When BeMg4SSe4 (space group R3m) is calculated with DFT-r2SCAN, the hole conductivity effective mass (directional harmonic mean) is 0.688 m0.

We ran PET-OMat-S (machine-learned potential) on BGa2InPSb3 (space group Cm) (-1% (010) biaxial strain) and found that its E_strain is 1.904 meV/atom and its average in-plane normal stress (+ tensile, − compressive) is -1.111 GPa.

When HgO (space group P6_3mc) (same cell size and shape as CdO) is calculated with DFT-PBEsol, the DOS within ~0.2 eV of EF is 0.100 states/eV per atom.

We ran rVV10 on Te3Ti (space group Cmcm) and found that its enthalpy of formation is -0.4 eV per atom.

We ran DFT-PBEsol on Al2InN3 (space group P3m1) (ε_[0001] = +1.5%, uniaxial) and found that its calculated bandgap energy is 1.0 eV.

We ran DFT-PBEsol on Ga2HfMg (space group P4/mmm) and found that its elastic-constant Debye temperature TD is 347.7 K.

We ran DFT-HSE06 on B3NP2 (space group Imm2) (ε_[010] = -1.5%, uniaxial) and found that its calculated bandgap energy is 1.6 eV.

When GdNaSe2 (space group R-3m) is calculated with DFT-HSE06, the volume is 26 Å3/atom.

We ran WC on TiWRuC (space group P-6m2) and found that its enthalpy of formation is -0.4 eV per atom.

We ran GW (G₀W₀@r²SCAN) on Ba6HfO8 (space group Fm-3m) and found that its calculated minimum direct energy gap is 3.741 eV.

When Ga5N2As2Sb (space group R3m) is calculated with DFT-HSE06, the calculated bandgap energy is 0.0 eV.

When Be2Cd2S3Se (space group R3m) (ε = -1.5% along [1-100], all other strain components zero) is calculated with DFT-r2SCAN, the low-frequency dielectric constant is 9.

We ran DFT (LDA) on Zr2VFe3 (space group R-3m) (at 8 GPa) (remark: doubtful: the result may owe much to the strain of another method's geometry) and found that its DOS within ~0.2 eV of EF is 1.140 states/eV per atom, its spin polarisation near the Fermi level is -16.64 % and its maximum local spin moment is 1.132 μ_B.

When Mg2AlGa3O8 (space group Cm) is calculated with MACE-MPA-0+D3(BJ) (machine-learned potential), the speed of sound (shear waves, polycrystal) is 4.281 km/s and the elastic-constant Debye temperature TD is 676.6 K.

We ran SevenNet-l3i5 (machine-learned potential) on CdGaZr6 (space group Pm-3) and found that its K0 is 87 GPa.

We ran DFT-r2SCAN on Mo3TaTi2 (space group Cmmm) and found that its lattice parameter along the a axis is 4.527 Å, its cell parameter along the b axis is 13.38 Å, its lattice parameter c is 3.179 Å, its theoretical density is 9.735 g/cm^3, its average distance from each atom to its closest neighbor is 2.722 Å and its shortest Ta–X distance (X in the first shell) is 2.756 Å.

When SeZr2 (space group P6_3/mmc) is calculated with DFT-PBEsol (remark: doubtful), the ρ(300 K) is 95 μΩ cm.

We ran DFT-PBEsol on anatase O2Ti (shear strain of +4.5% between the [001] and [100] directions) (remark: without LO-TO splitting) and found that its highest-frequency Γ mode without LO–TO splitting is 622 cm^-1. When unstrained O2Ti (anatase, I41/amd) is measured, the highest zone-centre phonon is 639 cm⁻¹ (powder, Raman).

When Ag2HgGeS4 (space group I-42m) is calculated with DFT-PBEsol, the volume is 22 Å3/atom.

We ran PET-OMat-S (machine-learned potential) on AlGa3N3Sb (space group R3m) (remark: doubtful: the cell is unstable against strain in DFT) and found that its K0 is 89 GPa.

When L10 CoPt (space group P4/mmm) is calculated with optB88-vdW, the volume is 13 Å3/atom. In the lab, it shows a volume of 13.34 Å³/atom (diffraction).

We ran r²SCAN+rVV10 on SScSeTl (space group P-6m2) and found that its hole conductivity effective mass (directional harmonic mean) is 0.300 m0.

When C4HfSi3 (space group P-4m2) is calculated with SevenNet-0 (machine-learned potential) (remark: doubtful: the cell is unstable against strain in DFT), the elastic tensor component C44 is 67.57 GPa, the ν_VRH is 0.340, the longitudinal sound velocity vl (polycrystalline) is 7.379 km/s, the speed of sound (shear waves, polycrystal) is 3.635 km/s and the elastic-constant Debye temperature TD is 535.1 K.

When Cu2HgPbTe4 (space group I-42m) is calculated with PET-OMAD-S (machine-learned potential) (remark: metallic, and in good metals electrons carry most of the heat; the lattice part leaves out scattering by electrons, so may be too high), the lowest ω_opt(Γ) (< 0 if imaginary) is 34.23 cm^-1, the average lattice thermal conductivity at 300 K is 1.569 W/(m·K), the lattice thermal conductivity κ⊥ (normal to c) at 300 K is 1.804 W/(m·K), the c-axis component of the lattice thermal conductivity tensor at 300 K is 1.098 W/(m·K) and the mean κ_lat of the monoisotopic crystal at T = 300 K is 1.575 W/(m·K).